{"formula": "α-molybdenum(IV) telluride", "case": "uniaxial strain ∥ [0001]: -1%", "xc": "DD-r2SCANH", "calculated direct band gap [eV]": 1.343, "expt.": "MoTe2 (P63/mmc): smallest direct gap = 1.06 eV (roughly, as the A exciton's energy, at an unstated temperature, by spectroscopic ellipsometry, on exfoliated multilayer flakes)"}
{"formula": "orthorhombic SnTi5", "sg": "Cmmm", "xc": "DFT-LDA", "remark": "doubtful: it includes the strain energy of another functional's geometry", "formation energy per atom [eV per atom]": -0.20}
{"formula": "monoclinic PdSe2Te3", "sg": "P2/m", "xc": "DFT (PBEsol)", "formation energy per atom [eV per atom]": -0.19}
{"formula": "monoclinic As3BrZn2", "sg": "C2/c", "xc": "DFT (PBEsol)", "reciprocal of the direction-averaged inverse hole effective mass [m_0]": 0.513, "VRH shear modulus G [GPa]": 28.25, "E_VRH [GPa]": 70.73, "Voigt-Reuss-Hill Poisson ratio ν_VRH": 0.252, "longitudinal sound velocity vl (polycrystalline) [km s⁻¹]": 3.945}
{"formula": "trigonal ordered Sr0.5Ca0.5AuAl", "sg": "P-3m1", "xc": "SevenNet-0 (machine-learned potential)", "frequency of the lowest Γ-point optical mode (negative values denote imaginary frequencies) [1/cm]": 46.86}
{"formula": "monoclinic F6NS2Sb", "sg": "C2/m", "case": "P = 1 GPa", "xc": "DD-PBE0", "calculated direct band gap [eV]": 4.983}
{"formula": "monoclinic NiV4", "sg": "C2/m", "case": "(001) in-plane biaxial strain of +1.5%", "xc": "PET-OMat-S (machine-learned potential)", "cell volume per atom [Å3/atom]": 13.0}
{"formula": "Hf2Si", "sg": "I4/mcm", "case": "+1.2% biaxial strain in the (001) plane", "xc": "SCAN", "calculated band gap Eg [eV]": 0.00}
{"formula": "Cd3HgSe2Te2", "sg": "P3m1", "xc": "r2SCAN meta-GGA", "remark": "doubtful: the gap is so narrow that the bands may be inverted", "average electron effective mass [m_0]": 0.05}
{"formula": "tetragonal BaMo2O8Pb", "sg": "I-4", "xc": "r2SCAN meta-GGA", "crystal density [g cm⁻³]": 5.801, "mean distance to the closest neighbouring atom [Å]": 1.925, "unit cell dimension a [Å]": 5.542, "c-axis lattice parameter [Å]": 12.39, "mean interatomic distance between lead and its 8 nearest neighbouring atoms [Å]": 2.668, "mean interatomic distance between barium and its 8 nearest neighbouring atoms [Å]": 2.729}
{"formula": "cubic AuPdSnZr", "sg": "F-43m", "xc": "HSE06 hybrid DFT", "cell volume per atom [Å3/atom]": 18.7}
{"formula": "TaNbV4", "sg": "F-43m", "xc": "DFT (PBEsol)", "remark": "without LO-TO splitting", "highest Γ-point phonon frequency [1/cm]": 366}
{"formula": "monoclinic BiSbSe2Te", "sg": "P2_1/m", "xc": "sX-LDA", "remark": "doubtful", "average electron effective mass [m_0]": 0.14}
{"formula": "ZrV2S3Se3", "sg": "P3m1", "xc": "r2SCAN+D3(BJ)", "calculated band gap Eg [eV]": 0.00}
{"formula": "trigonal ordered Mg0.25Hg0.75Te", "sg": "P3m1", "xc": "BLYP", "remark": "without LO-TO splitting", "highest Γ-point phonon frequency [1/cm]": 238}
{"formula": "rhombohedral Be3MgS2Te2", "sg": "R3m", "xc": "DFT (PBEsol)", "stiffness matrix element C13 [GPa]": 30.91, "stiffness matrix element C33 [GPa]": 150.9, "stiffness matrix element C44 [GPa]": 14.79, "Voigt-Reuss-Hill Poisson ratio ν_VRH": 0.309, "longitudinal sound velocity vl (polycrystalline) [km s⁻¹]": 5.043, "polycrystalline transverse sound velocity [km s⁻¹]": 2.651}
{"formula": "rhombohedral Al5As4In2P3", "sg": "R3m", "case": "uniaxial strain ∥ [0001]: -3%", "xc": "DFT (PBEsol)", "calculated direct band gap [eV]": 1.426}
{"formula": "tetragonal NiRuW2", "sg": "P4/mmm", "xc": "PET-OMat-S (machine-learned potential)", "remark": "without LO-TO splitting", "highest Γ-point phonon frequency [1/cm]": 230}
{"formula": "cubic AuBaBiSr", "sg": "F-43m", "xc": "EV93", "remark": "doubtful", "average ε∞": 22.02, "n∞ (orientational average)": 4.693}
{"formula": "tetragonal Al3Cu4Ti", "sg": "I4/mmm", "xc": "r2SCAN-L", "remark": "doubtful: it includes the strain energy of another functional's geometry", "formation energy per atom [eV per atom]": -0.21}
{"formula": "tetragonal InRh3", "sg": "I4/mmm", "xc": "vdW-DF-cx", "formation energy per atom [eV per atom]": -0.15}
{"formula": "tetragonal AgCo2Hf8Mg", "sg": "I4/mmm", "xc": "r2SCAN+rVV10", "cell volume per atom [Å3/atom]": 19.3}
{"formula": "orthorhombic NbRu", "sg": "Cmcm", "xc": "DFT (PBEsol)", "cell volume per atom [Å3/atom]": 15.8, "expt.": "NbRu (P4/mmm): volume = 15.88 Å³/atom (diffraction)"}
{"formula": "trigonal CdGeO6Te", "sg": "P312", "xc": "DFT-LDA", "cell volume per atom [Å3/atom]": 11.5}
{"formula": "rhombohedral H6PdPt", "sg": "R-3", "xc": "r2SCAN meta-GGA", "frequency of the lowest Γ-point optical mode (negative values denote imaginary frequencies) [1/cm]": 128.4}
{"formula": "tetragonal As2B4BiN", "sg": "I-4", "xc": "HSE06 hybrid DFT", "remark": "without LO-TO splitting", "highest Γ-point phonon frequency [1/cm]": 826}
{"formula": "hexagonal Ag2BaPt3", "sg": "P6/mmm", "xc": "HSE06 hybrid DFT", "formation energy per atom [eV per atom]": -0.46}
{"formula": "rhombohedral barium fluorotitanate (BaTiF6)", "sg": "R-3m", "xc": "r2SCAN+SOC", "formation energy per atom [eV per atom]": -3.98}
{"formula": "rhombohedral AuTe2Y", "sg": "R-3m", "xc": "mBJ", "remark": "doubtful", "average electron effective mass [m_0]": 0.33}
{"formula": "triclinic Bi2O8SSb4", "sg": "P-1", "xc": "DFT-LDA", "reciprocal of the direction-averaged inverse hole effective mass [m_0]": 0.906}
{"formula": "rhombohedral C2MgO6Sr", "sg": "R-3", "case": "(0001) in-plane biaxial strain of +1%", "xc": "SevenNet-l3i5 (machine-learned potential)", "cell volume per atom [Å3/atom]": 12.0}
{"formula": "tetragonal Cu2RhTi", "sg": "P4/mmm", "xc": "DFT (PBEsol)", "frequency of the lowest Γ-point optical mode (negative values denote imaginary frequencies) [1/cm]": 163.6, "ρph(300 K) in the ab plane [μΩ·cm]": 30.86, "c-axis ρe-ph at 300 K [μΩ·cm]": 66.51, "electron-phonon coupling constant λ": 0.397, "electron mean free path (EMFP) at 300 K [nm]": 3.096}